Simulation summary

We ran vdW-DF-cx on an ultrathin sheet of Fe2SbCl (in the unit cell of Fe2AsCl) and found that its magnetic moment is 1.23 μ_B/atom.
We ran GLLB-SC on trigonal Zn4SSe2Te [#156] ((0001)-plane biaxial strain: +2.4%, cell clamped out of plane) and found that its electron band mass is 0.13 m_e.
We ran DFT-LDA on cubic K2SeBr6 [#225] (+2% [110] uniaxial strain, lateral dimensions fixed) (remark: doubtful) and found that its hole effective mass mh* harmonically averaged over directions is 0.842 m_e.
When zinc-blende AlAs [F-43m] (at 1 GPa) is calculated with DFT-LDA, the average high-frequency dielectric constant is 9.488. Experimentally, AlAs (F-43m) at ambient pressure has an electronic permittivity of 8.16.
We ran DFT (PBEsol) on trigonal CdZn3O4 [#156] (+3% uniaxial strain parallel to [0001]) and found that its frequency of the lowest Γ-point optical mode (negative values denote imaginary frequencies) is 46.00 cm⁻¹.
When Ag8O3S [P-42m] is calculated with MACE-MPA-0 (machine-learned potential) (remark: doubtful: it relaxed to a cell whose proportions differ from the given one's by over 8%), the K0 is 57 GPa.
When B1 RbH (-0.75% equibiaxial strain in (001)) is calculated with DFT (PBEsol) (remark: without LO-TO splitting), the maximum zone-center phonon frequency (no LO-TO splitting) is 460 cm⁻¹.
We ran DFT (PBE) on cubic HfTa3C4 [#221] (at p = 5 GPa) and found that its D(E) averaged from about 0.2 eV below to about 0.2 eV above EF is 0.282 states/eV per atom.
When RuCoAl2 [P21] (-1.5% biaxial strain in the (100) plane) is calculated with DFT-LDA, the D(E) averaged from about 0.2 eV below to about 0.2 eV above EF is 0.757 states/eV per atom, the strain energy per atom is 6.246 meV per atom and the average in-plane stress (σxx + σyy)/2 (tensile > 0) is -5.380 GPa.
We ran DFT (PBEsol) on hexagonal delafossite CuScO2 (remark: doubtful) and found that its K0 is 149 GPa.
When cubic CaPt2 [#227] (in the unit cell of CaAl2) is calculated with r2SCAN meta-GGA, the VRH Poisson's ratio is 0.287, the longitudinal wave velocity of the polycrystalline aggregate is 3.321 km s⁻¹, the polycrystalline transverse sound velocity is 1.816 km s⁻¹ and the θD^el is 217.7 K.
We ran DFT (PBE) on Co4Cu3Al7 [P3m1] and found that its a is 2.749 Å, its unit-cell parameter c is 28.25 Å, its crystallographic density Dx is 5.526 g/cm^3 and its mean NN distance is 2.472 Å.
We ran DFT (PBEsol) on tetragonal Ag4HfSe2S2 [#113] and found that its cell volume per atom is 23.3 Å3/atom.
We ran PBEsol+U on tetragonal AlTiTaO6 [#102] and found that its hole effective mass mh* harmonically averaged over directions is 1.772 m_e.
When tetragonal AgNa2N [#123] is calculated with DFT (PBEsol), the crystallographic density Dx is 3.000 g/cm^3, the mean NN distance is 2.207 Å, the a is 4.807 Å, the unit-cell parameter c is 4.020 Å and the avg. NN distance at the Na site (2 neighbors) is 2.404 Å.
We ran PET-OMat-S (machine-learned potential) on orthorhombic K2BaSi4 [#46] and found that its frequency of the lowest Γ-point optical mode (negative values denote imaginary frequencies) is -25.29 cm⁻¹.
We ran r2SCAN meta-GGA on orthorhombic Be3ZnO4 [#38] (remark: doubtful: it includes the strain energy of another functional's geometry) and found that its enthalpy of formation is -2.55 eV atom⁻¹.
We ran PBE+U on tetragonal Na2CoV2O7 [#113] and found that its enthalpy of formation is -2.20 eV atom⁻¹.
When trigonal WNb2C3 [#164] is calculated with DFT (PBE), the cell volume per atom is 11.0 Å3/atom.
When monoclinic Hf2N2O [#8] (shear strain of +6.75% between the [010] and [100] directions) is calculated with PET-OMAD-S (machine-learned potential), the strain energy per atom is 23.19 meV per atom and the shear stress σs is 9.417 GPa.
We ran r2SCAN meta-GGA on hexagonal TaSnS2 [#194] (+2% equibiaxial strain in (0001)) and found that its D(E) averaged from about 0.2 eV below to about 0.2 eV above EF is 0.295 states/eV per atom, its strain energy per atom is 10.09 meV per atom and its average in-plane stress (σxx + σyy)/2 (tensile > 0) is 3.752 GPa.
We ran SevenNet-0+D3(BJ) (machine-learned potential) on rhombohedral SnSiO4 [#166] and found that its cell volume per atom is 22.3 Å3/atom.
When tetragonal Ag3Al5 [#123] ((001)-plane biaxial strain: +3%, cell clamped out of plane) is calculated with DFT (PBEsol), the calculated bandgap is 0.00 eV.
When hexagonal La3AgSiS7 [#173] is calculated with HSE06@PBE, the calculated direct band gap is 3.572 eV.